With PBEsol, we obtain for Ru2Pt3 (R-3m) a computed E$_{g}$ of 0.00 eV.
With HSE06, we obtain for tetragonal HfO$_{2}$ a computed E$_{g}$ of 6.36 eV. Experimentally, HfO2 (monoclinic, P21/c) has a band gap of 5.7 eV.
With LDA, we obtain for CaPtWO$_{6}$ (P312) (on the lattice of SrPtWO6) a computed E$_{g}$ of 1.95 eV.
With HSE06, we obtain for SrRh$_{2}$As$_{2}$ (I4/mmm) (+3.6% uniaxial strain along [001], other dimensions held) a computed E$_{g}$ of 0.00 eV.
Calculations on ZrSnS$_{4}$ (P2/m) with r2SCAN-L yield a computed E$_{g}$ of 0.23 eV.
Calculations on ordered Sn$_{0.25}$Ge$_{0.75}$ (R3m) with PBEsol+D3 yield a computed E$_{g}$ of 0.00 eV.
With PBEsol, we obtain for CoRhF$_{6}$ (R$\bar{3}$) a computed E$_{g}$ of 0.00 eV.
With HSE06, we obtain for Ga$_{6}$AlSb$_{7}$ (I$\bar{4}$m2) a computed E$_{g}$ of 0.87 eV.
Calculations on Sr$_{2}$Au (Pnnm) (+2.4% biaxial strain in the (010) plane, other dimensions held) with PBEsol yield a computed E$_{g}$ of 0.00 eV.
With BEEF-vdW, we obtain for ZrTiCoPd (P4mm) a computed E$_{g}$ of 0.00 eV.
With r2SCAN, we obtain for CaTi$_{2}$O$_{5}$ (C2) a computed E$_{g}$ of 2.52 eV.
Calculations on InCu (Pmma) with PBEsol yield a computed E$_{g}$ of 0.00 eV.
With HSEsol+SOC, we obtain for Mo$_{4}$S$_{3}$SeTe$_{4}$ (P3m1) a computed E$_{g}$ of 0.00 eV.
Calculations on wolframite-type NiMoO4 (P2/c) (-1% biaxial strain in the (010) plane) with PBEsol (remark: not the ground state; doubtful: the gap is so narrow that the bands may be crossed or inverted) yield a computed E$_{g}$ of 0.09 eV. In the lab, unstrained NiMoO4 (P2/c) shows a band gap of 1.7 eV (polycrystal, 295 K, optical reflectance edge).
Calculations on ScCu$_{2}$Sn$_{3}$ (P6/mmm) with LDA yield a computed E$_{g}$ of 0.00 eV.
Calculations on TiHf$_{2}$NbC$_{4}$ (Pmm2) with HISS yield a computed E$_{g}$ of 0.00 eV.